Calculated properties

## LiBGeO4 in I-4, (100) surface, 6.8 Å film
DFT-LDA results
ionization potential: 7.47 eV

## ZrGeTe4 in Cmc21, (110) surface, 11.5 Å film
GGA-PBE results
ionization potential: 4.72 eV

## (010) ordered GeS0.5Te0.5 surface in Cm, 6.0 Å thin film
WC results
ionization potential: 4.97 eV

## (100) Al2In3As2Sb3 surface in Imm2, 8.9 Å thin film
GGA-PBE results
ionization potential: 4.73 eV

## (11-20) GaInAsSb surface in R3m, 8.8 Å thin film
PBEsol+D3 results
ionization potential: 4.66 eV

## (010) AlBNP surface in Cm, 6.1 Å thin film
GGA-PBE results
ionization potential: 4.95 eV

## Cu2SnS3 in Cc, (010) surface, 11.3 Å film
DFT-LDA results
ionization potential: 5.03 eV
measured: Cu2SnS3 (Cc): ionisation energy = 5.18 eV (powder, photoemission yield spectroscopy)

## (11-20) Al2GaIn2P5 surface in R3m, 4.0 Å thin film
GGA-PBE results
ionization potential: 5.72 eV

## (010) AlIn4P3Sb2 surface in Cm, 6.4 Å thin film
revPBE+D3(BJ) results
ionization potential: 4.97 eV

## SnGePCl in Pmn21, sheet, 1 layer
rev-vdW-DF2 results
ionization potential: 5.75 eV

## (110) zinc-blende BSb surface, 3.7 Å thin film
RPBE results
ionization potential: 4.71 eV

## (110) zinc-blende ZnS surface, 17.0 Å thin film
PBE0@PBE results
ionization potential: 7.26 eV
measured: ionisation energy = 7.5 eV ((110) face, photoemission)